DFT results

marcasite-type RuAs2 (Pnnm), -1% biaxial strain in the (001) plane by PBEsol (remark: without LO-TO splitting) -> highest optical phonon frequency at Γ 315 cm⁻¹
B1 CaO by PBEsol (remark: without LO-TO splitting) -> highest optical phonon frequency at Γ 274 cm⁻¹ [measured: highest zone-centre phonon = 311 cm⁻¹]
Ti (P6/mmm), biaxially strained by -1.5% in the (0001) plane by GFN1-xTB (tight binding) (remark: without LO-TO splitting) -> highest optical phonon frequency at Γ 302 cm⁻¹
rock-salt AsSc (Fm-3m), at p = 5 GPa by PET-OMAD-S (machine-learned potential) (remark: without LO-TO splitting) -> highest optical phonon frequency at Γ 263 cm⁻¹
Ru3Rh (P-6m2) by PBEsol (remark: without LO-TO splitting) -> highest optical phonon frequency at Γ 269 cm⁻¹
AsGaPTl (R3m) by PET-OMAD-S (machine-learned potential) (remark: without LO-TO splitting) -> highest optical phonon frequency at Γ 327 cm⁻¹
AlAu2Li (Fm-3m) by LDA (remark: without LO-TO splitting) -> highest optical phonon frequency at Γ 387 cm⁻¹
half-Heusler NiSbSc, biaxially strained by -0.5% in the (111) plane by PBEsol (remark: without LO-TO splitting) -> highest optical phonon frequency at Γ 251 cm⁻¹
AlAsBN (R3m), at p = 4 GPa by PBEsol (remark: without LO-TO splitting) -> highest optical phonon frequency at Γ 891 cm⁻¹
In2BP3 (I-4m2) by PET-OMAD-S (machine-learned potential) (remark: without LO-TO splitting) -> highest optical phonon frequency at Γ 597 cm⁻¹
CdIn2 (Fm-3m) by r²SCAN (remark: without LO-TO splitting) -> highest optical phonon frequency at Γ 117 cm⁻¹
C (Fd-3m) by PBE (remark: without LO-TO splitting) -> highest optical phonon frequency at Γ 1290 cm⁻¹ [measured: highest zone-centre phonon = 1332 cm⁻¹ (diamond, single crystal, Raman)]
beta-MgPd3 by PBEsol (remark: without LO-TO splitting) -> highest optical phonon frequency at Γ 268 cm⁻¹
N4Ti2VZr (P4/mmm) by PBEsol (remark: without LO-TO splitting) -> highest optical phonon frequency at Γ 665 cm⁻¹
β-brass (CuZn) (Pm-3m), +2% biaxial strain in the (111) plane, other dimensions held by MACE-MPA-0 (machine-learned potential) (remark: without LO-TO splitting) -> highest optical phonon frequency at Γ 181 cm⁻¹
AlAsB2P2 (P3m1) by PBEsol (remark: without LO-TO splitting) -> highest optical phonon frequency at Γ 720 cm⁻¹